First-principles data

Within r2SCAN+rVV10, Bi-IV is found to have an average volume per atom of 31.7 Å3/atom. In experiments on Bi (R-3m), the volume is 35.38 Å³/atom (diffraction).
Within r2SCAN+rVV10, tetragonal RbFeN in P4/nmm is found to have an E_f of -0.09 eV atom⁻¹.
Hg3AsTe4I in P63mc was studied in HSE06+D3, where its calculated Eg^dir equals 1.85 eV, its density equals 7.76 g/cm^3 and its energy relative to the most stable decomposition products equals 1 meV per atom.
hexagonal EuNiAs in P63/mmc was studied in r2SCAN+U, with Eu²⁺ and U = 5 eV, where its lowest empty 4f level in r2SCAN+U equals 9.2 eV and its position of the highest occupied 4f level (r2SCAN+U) equals -1.0 eV.
Within r²SCAN, tetragonal Ba2NiH5 in I4mm is found to have an E_f of -0.53 eV atom⁻¹.
rhombohedral Y2Rh3Si in R-3m (compare: mixture) was studied in PBE against the same mixture, where its E(compound) − E(competing-phase mixture) in DFT-PBE equals 13 meV per atom.
Within r²SCAN, tetragonal Ti6AgZn2 in I4/mmm is found to have a total magnetic moment per atom of 0.00 Bohr magnetons per atom.
Within PBE, KNaCr2F6 in Pc is found to have a maximum local magnetic moment of 3.10 Bohr magnetons, a Js of 0.65 T and a lowest energy among non-FM spin configurations, referenced to FM of 12.5 meV per magnetic atom.
monoclinic VIr3Ge4 in Pm was studied in r²SCAN, where its rigidity modulus equals 71 GPa and its tensile modulus equals 186 GPa.
Within PBEsol, orthorhombic Li2BaMg2Te4 in C222 is found to have an average volume per atom of 31.8 Å3/atom.
K3Nb(O2)4 in I-42m was studied in r2SCAN+rVV10, where its calculated Eg^dir equals 3.44 eV.
Within PBE, orthorhombic K2HgSn in Cmcm is found to have an E_f of -0.27 eV atom⁻¹.
cubic MgFeRh2 in Fm-3m was studied in r²SCAN, where its total magnetic moment per atom equals 1.10 Bohr magnetons per atom.
W3ReC3 in P63mc was studied in r2SCAN+rVV10, where its density equals 16.63 g/cm^3, its cohesive energy Ec equals 8.16 eV atom⁻¹ and its electronic DOS g(EF) equals 0.328 per eV per atom.
Within r²SCAN, Cs2AgZnF6 in P42/mnm (remark: the magnetic order is undecided) is found to have a maximum local magnetic moment of 0.53 Bohr magnetons, a Js of 0.00 T and a lowest energy among non-FM spin configurations, referenced to FM of -0.9 meV per magnetic atom.
Within PBE, LuPt2B in P6222 is found to have an E_f of -0.98 eV atom⁻¹.
tetragonal Tl2Ag3InTe4 in P42/mcm was studied in r2SCAN+rVV10, where its density equals 7.73 g/cm^3, its energy relative to the most stable decomposition products equals 42 meV per atom and its cohesive energy Ec equals 2.93 eV atom⁻¹.
orthorhombic BaNi2GeP in Pnma was studied in r2SCAN+rVV10, where its average volume per atom equals 19.3 Å3/atom.
Within HSE06+D3, SbF3 in R-3 is found to have an E_f of -2.31 eV atom⁻¹. Experimentally, SbF3 (Ama2) has a formation enthalpy of -216.6 kcal/mol, or -2.348 eV/atom (298 K).
Within a study of an altermagnet's splitting in HSE06 (with r2SCAN+U+rVV10's k-mesh correction), orthorhombic MnSnF4 in Fdd2 is found to have a mean AM spin splitting at the HSE06 level of 0.033 eV.
YMn4B4 in P42/nmc was studied in r²SCAN, where its density equals 6.05 g/cm^3, its energy relative to the most stable decomposition products equals 135 meV per atom, its cohesive energy Ec equals 4.96 eV atom⁻¹ and its electronic DOS g(EF) equals 0.45 per eV per atom.
ScBC in P63/mmc was studied in r²SCAN, where its bulk modulus K equals 231 GPa.
PbHgMoO5 in C2/c was studied in r²SCAN, where its density equals 7.23 g/cm^3, its energy relative to the most stable decomposition products equals 36 meV per atom and its cohesive energy Ec equals 4.41 eV atom⁻¹.
Within r2SCAN+rVV10, AgFeS2 in I-42d is found to have a calculated Eg^dir of 1.10 eV.
Within r²SCAN, tetragonal Rh8IrAg3Zn12 in I4/mmm is found to have an average volume per atom of 13.7 Å3/atom.
orthorhombic PbHfO3 in Pnma was studied in r2SCAN+rVV10, where its density equals 9.85 g/cm^3, its energy relative to the most stable decomposition products equals 113 meV per atom and its cohesive energy Ec equals 6.39 eV atom⁻¹.
orthorhombic Sc2NiAs in Pnma was studied in r²SCAN, where its density equals 5.13 g/cm^3, its energy relative to the most stable decomposition products equals 80 meV per atom, its cohesive energy Ec equals 4.84 eV atom⁻¹ and its electronic DOS g(EF) equals 0.72 per eV per atom.
Within r2SCAN with independent particles and HSE06's gap, tetragonal NaInAl2S4 in P4/mcc (gap: HSE06, wavelength: 589, thickness: 500) is found to have a difference in optical absorption threshold between polarizations of 2.10 eV, a photovoltaic efficiency limit for an absorber thickness of 500 nm of 30.8 % and an independent-particle electronic dielectric constant of 7.56.
Within r²SCAN, EuIr2 in Fd-3m is found to have a density of 16.13 g/cm^3, an energy relative to the most stable decomposition products of -188 meV per atom, a cohesive energy Ec of 6.06 eV atom⁻¹ and an electronic DOS g(EF) of 1.42 per eV per atom.
Within HSEsol, trigonal CaCu2S2 in P-3m1 is found to have a total magnetic moment per atom of 0.00 Bohr magnetons per atom.
KLi(N3)2 in C2/m was studied in r²SCAN, where its calculated Eg^dir equals 4.48 eV.
rhombohedral Ba7Ru4O15Br2 in R-3m was studied in r²SCAN, where its density equals 5.67 g/cm^3, its energy relative to the most stable decomposition products equals -4 meV per atom, its cohesive energy Ec equals 5.27 eV atom⁻¹ and its electronic DOS g(EF) equals 0.08 per eV per atom.